Computed values

With DFT (PBEsol), we obtain for MoNbN2 (Pmm2, #25) (in the unit cell of WMoN2) a λe-ph of 0.475 and an electronic mean free path at T = 300 K of 7.276 nm. With DFT (PBEsol), we obtain for InSc2N3 (I4/mmm, #139) (uniaxial strain ε = -2.4% along [001]) a shear sound speed (polycrystalline) of 4.782 km/s and a Debye temperature (elastic) of 698.8 K. With WC, we obtain for sphalerite-type CdTe ((001) plane strained biaxially by +1.2%) a direction-averaged hole mass mh (harmonic mean) of 0.123 mₑ. In the lab, unstrained CdTe (F-43m) shows a hole mass of 0.72 mₑ (of the heavy hole). Calculations on Hf2CN (R3m, #160) with r2SCAN+D3(BJ)-ATM yield a D(E) averaged from about 0.2 eV below to about 0.2 eV above EF of 0.299 states/eV per atom and an avg. Fermi velocity vF of 5.546 10⁵ m/s. With GW (G₀W₀@PBEsol), we obtain for cubic Rb2S (under 6 GPa) a theoretical smallest direct gap of 4.732 eV. Calculations on Li3Sb (Fm-3m) (+0.5% uniaxial strain along [111]) with DFT (PBEsol) yield a V/N of 17.3 Å3/atom. In experiments on unstrained Li3Sb (Fm-3m), the volume is 17.64 Å³/atom (diffraction). With r2SCAN meta-GGA, we obtain for NaP3 (R-3m, #166) (remark: doubtful: it relaxed to a cell whose proportions differ from the given one's by over 8%) a V/N of 31.6 Å3/atom. Calculations on GaYN2 (P-4m2, #115) with DFT (PBEsol) yield a V/N of 14.4 Å3/atom. Calculations on Zr2HfCN2 (P3m1, #156) with PET-MAD-S 1.6 (machine-learned potential) yield an arithmetic mean of the Voigt and Reuss shear moduli of 147.0 GPa, a Hill Young's modulus EH of 357.3 GPa, a single-crystal elastic constant C11 of 397.8 GPa, a single-crystal elastic constant C12 of 103.4 GPa, a single-crystal elastic constant C13 of 128.2 GPa and a single-crystal elastic constant C33 of 366.0 GPa. Calculations on AlB2As3 (I-4m2, #119) with PBEsol on HSE06 bands + spin-orbit coupling yield an electron mobility (directional average, 300 K) of 331.7 cm²/Vs, a basal-plane component of the electron mobility tensor at 300 K of 394.6 cm²/Vs, an electron mobility μe in the c direction at 300 K of 205.9 cm²/Vs, a hole mobility μh at 300 K (averaged over directions) of 1549 cm²/Vs, a μh in the basal plane at 300 K of 1639 cm²/Vs and a 300 K hole mobility along the crystallographic c axis of 1369 cm²/Vs. Calculations on SnSb (I4mm, #107) with DFT (PBEsol) yield a D(E) averaged from about 0.2 eV below to about 0.2 eV above EF of 0.345 states/eV per atom, an avg. Fermi velocity vF of 12.47 10⁵ m/s, an isotropically averaged Drude plasma energy of 7.105 eV, an intraband plasma energy for polarisation parallel to the basal plane of 8.419 eV, a Drude ħω_p (c-axis component) of 3.112 eV and a (ρλ)_avg over directions of 13.23 10⁻¹⁶ Ω m². Calculations on Mg3PbSe4 (Pm-3m) with DFT-LDA yield an isotropic aggregate VP of 4.534 km/s, a shear sound speed (polycrystalline) of 2.608 km/s and a Debye temperature (elastic) of 307.0 K.